* AgZn2InTe4 in I-4: the study of doping limits (r²SCAN, against HSE06's band edges) p-type dopability limit above the valence band edge 0.22 eV, n-type doping limit below the CBM 0.171 eV
* (10-12) Sc2CoCuSn2 surface in P3m1: r2SCAN meta-GGA (remark: on the Co side of (10−12), next to Co and Sc) adsorption energy ΔE_ads of CH4 dissociated into neighboring fragments, calculated with r2SCAN -0.26 eV
* Nb24Si48N in C2, non-spin-polarized: r2SCAN meta-GGA ΔEf -0.50 eV per atom
* Sc2AsSe in P6_3/mmc: r²SCAN+rVV10 crystal elongation from the Wulff construction 1.2, degree of flatness of the equilibrium particle shape 1, area fraction of the dominant facet family in the Wulff shape 48 %, Wulff-averaged surface energy 1.20 J m-2, formation energy at a particle size of 5 nm -1.597 eV per atom, ECS sphericity 0.94
* PbLa2Te4 in I-42d: DD-r²SCANH with spin-orbit coupling computed band-gap energy 1.41 eV
* (100) α-GeSe surface in Pnma: r²SCAN+rVV10 surface energy per unit area 0.25 J m-2
* Pd5SnSe2 in I4/mmm, (001) surface: r2SCAN meta-GGA work function 5.03 eV
* Ca2BiCrO6 in P21/c: HSE06 hybrid DFT computed band-gap energy 2.32 eV
* InAsO3 in Pnma: r2SCAN meta-GGA B0 125 GPa
* Zr8C4N3 in C2/m: r2SCAN meta-GGA shear modulus 153 GPa, elastic modulus 373 GPa
* (100) pyrite-type CdSe2 surface: r2SCAN meta-GGA ionization energy 5.16 eV
* Pb2SeI2 in R-3m: HSE06 hybrid DFT computed band-gap energy 1.86 eV
* CaFe2O4-type SrY2O4: HSE06 hybrid DFT computed minimum direct band gap 5.31 eV; vs expt.: band gap = 6.1 eV (vacuum-ultraviolet reflectance)
* K3TaTe2Se2 in Pnma: r2SCAN meta-GGA theoretical density 3.98 g/cm3, E_hull (compound itself excluded from the hull) -11 meV/atom, cohesive energy (E_coh) 3.68 eV per atom
* V4C3 in Cmmm, interstitial N: r2SCAN meta-GGA interstitial nitrogen binding energy 2.13 eV, ΔV_rel(N_i) 2.4 Å3, net cell magnetic moment change ΔM for one added N atom 0.00 Bohr magnetons
* Y4Ag in I4/m: r2SCAN meta-GGA crystal elongation from the Wulff construction 1.01, degree of flatness of the equilibrium particle shape 1, area fraction of the dominant facet family in the Wulff shape 53 %, Wulff-averaged surface energy 0.97 J m-2, formation energy at a particle size of 5 nm 0.144 eV per atom, ECS sphericity 0.94
* Ca3Ta2O8 in I4_1/a: r2SCAN meta-GGA mean atomic volume 13.1 Å3/atom
* Zr7OsPd16Ga8 in Fm-3m: r2SCAN meta-GGA mean atomic volume 16.2 Å3/atom
* (10-11) Mg2ZnP2 surface in P3m1: r²SCAN+rVV10 surface energy per unit area 0.73 J m-2
* (001) stannite-type Cu2HgSnSe4 surface: RPBE E_ads(H) from RPBE 0.77 eV, ΔE_ads(OH) at the RPBE level 1.50 eV, RPBE-calculated ΔE_ads(H) − ΔE_ads(OH) -0.72 eV
* Ba3MgSb2O9 in P6_3/mmc: r2SCAN meta-GGA r2SCAN-calculated ε_inf 3.69
* Cu2MnAl Heusler alloy in Fm-3m: r2SCAN meta-GGA ΔEf -0.23 eV per atom
* zinc-blende CdS in F-43m: DD-r²SCANH with spin-orbit coupling DD-r2SCANH minimum direct gap minus fundamental gap 0.00 eV
* Sr2PoTe in P4/nmm: HSE06 hybrid DFT computed minimum direct band gap 2.31 eV
* Rb4ThO4 in C2/m: HSE06 hybrid DFT computed band-gap energy 2.31 eV
* (010) Sr2ZnSi3 surface in Fmmm: r2SCAN meta-GGA surface energy per unit area 1.00 J m-2
* InGeTe3 in P-31m: HSE06+D3 ΔEf -0.24 eV per atom
* LaLuO3 in Pnma: HSE06 hybrid DFT computed minimum direct band gap 6.39 eV; vs expt.: optical gap = 5.6 eV (perovskite)
* Ti4Cr2Ge5 in Ibam: r2SCAN meta-GGA ΔEf -0.49 eV per atom
* W2Al3Ge in C2, (110) surface: r2SCAN meta-GGA surface energy per unit area 1.97 J m-2
* (100) NaLiGa2Si4O12 surface in C2: r²SCAN+rVV10 (remark: a learned potential puts a cut that couldn't be used 0.23 J/m² lower) χ (semilocal DFT) 2.61 eV, ionization potential (semilocal DFT) 7.98 eV
* Be8Sn7GeAs16 in I-4: HSE06 hybrid DFT computed band-gap energy 1.24 eV